Computed values

According to SevenNet-0 (machine-learned potential), Co3 Ru3 Ta1 Ti1 [P-4m2, #115] (remark: without LO-TO splitting) has a highest zone-center phonon of 209 cm⁻¹.
According to PBEsol+DMFT, S6 Se4 Sn4 V1 [P3m1, #156] has a largest lasting moment of a d shell in the paramagnet of 1.396 μB, a largest instantaneous moment of a d shell of 2.116 μB and a mass enhancement of the quasiparticles of 2.341.
According to MS-B86bl, Ni1 Ru3 [P4/mmm, #123] has a volume of 12.8 Å³ per atom.
According to r²SCAN, Hg1 Se1 Sn1 [P3m1, #156] (remark: without LO-TO splitting) has a highest zone-center phonon of 154 cm⁻¹.
In the lab, RuP4 (P-1) shows a volume of 15.44 Å³/atom (diffraction). At the BLYP level, RuP4 [C2221] shows a volume of 17.0 Å³ per atom.
At the r²SCAN level, Cu1 Pt1 Rh1 Ti1 [Pmmm, #47] (at 1.5 GPa) shows a volume of 13.7 Å³ per atom.
Measurements on unstrained Sr2Nb2O7 (Cmc21) find a volume of 13.58 Å³/atom (diffraction). According to SevenNet-0 (machine-learned potential), Sr2Nb2O7 (strontium pyroniobate) [Cmc21, #36] (uniaxial [100] strain of -1%) has a volume of 14.5 Å³ per atom.
According to MACE-MPA-0 (machine-learned potential), B1 C1 Si2 Ti6 [C2/m, #12] (+1% equibiaxial strain in (001)) has a volume of 13.9 Å³ per atom.
At the HSE06 level, Au1 Zn5 [P4/mmm, #123] shows a density of states within about 0.2 eV of the Fermi level of 0.264 states/eV per atom.
According to r²SCAN, Rb2Sn2SbBi [P3m1] (remark: doubtful: the gap is so narrow that the bands may be inverted) has a hole mass (harmonic mean over directions) of 0.231 m_e.
In the lab, C6H4S4 (P21/c) at ambient pressure shows a volume of 14.38 Å³/atom (290 K, diffraction). According to rVV10, alpha-tetrathiafulvalene (C6H4S4) [P21/c] (at 1 GPa) has a volume of 12.8 Å³ per atom.
According to rVV10, Re1 S4 Sn1 [C2/m, #12] (at 6 GPa) has a density of states within about 0.2 eV of the Fermi level of 0.596 states/eV per atom and a largest spin moment on one atom of 0.000 μB.
According to PBEsol, Co2 La2 Mg1 [Cmmm, #65] (uniaxial [001] strain of -2.4%) has a magnetic moment of 0.23 μB per atom.
According to SCAN, Hf1 S7 Se1 Sn3 [R3m, #160] (ε_biax = -2.4% in the (0001) plane, all other strains zero) has a hole mass (harmonic mean over directions) of 0.803 m_e.
At the r²SCAN level, Na1 O8 P3 [C2/m, #12] (uniaxial [001] strain of -3%) shows a volume of 10.6 Å³ per atom.
As measured, unstrained W (Pm-3n) has a volume of 16.42 Å³/atom (diffraction). According to PBEsol, W (wolfram) [Pm-3n, #223] (uniaxial [110] strain of -1%) has a volume of 15.9 Å³ per atom.
According to mBEEF, CsNbO3 (caesium niobate) [R3m, #160] has an electron effective mass of 1.46 electron masses.
At the r²SCAN level, MgMn2O4 (magnesium manganese(III) oxide) [Fd-3m, #227] (using the MgNi2O4 cell parameters) shows a mean distance to the nearest neighbour of 1.930 Å and a mean distance from the Mn site to its 6 nearest neighbours of 1.976 Å.
According to optB88-vdW, Ti3GeO [Pm-3m] (remark: doubtful) has a magnetic moment of 0.33 μB per atom.
At the HSE06 level, B3 C1 Ni8 [P422, #89] (+1.2% equibiaxial strain in (110)) shows a computed band gap of 0.00 eV.
At the HSE06+D3 level, Cl3 Si1 [R-3, #148] (at 1.5 GPa) shows a computed smallest direct gap of 6.468 eV and a median energy of the optical transitions of 11.23 eV.
At the HSE06 level, Fe2 Ga2 O5 [P-3m1, #164] (NSP calculation) shows a density of states within about 0.4 eV of the Fermi level of 0.574 states/eV per atom.
At the PBEsol level, Fe1 Pb1 Ru1 Zr1 [F-43m, #216] shows an elastic constant C44 of 88.32 GPa, a Poisson's ratio (Hill average) of 0.301, a longitudinal speed of sound in a polycrystal of 5.078 km/s, a transverse speed of sound in a polycrystal of 2.711 km/s and an elastic Debye temperature of 356.5 K.
At the LDA level, C6 Cr1 Nb1 Ta4 [P2/m, #10] shows a magnetic moment of 0.13 μB per atom.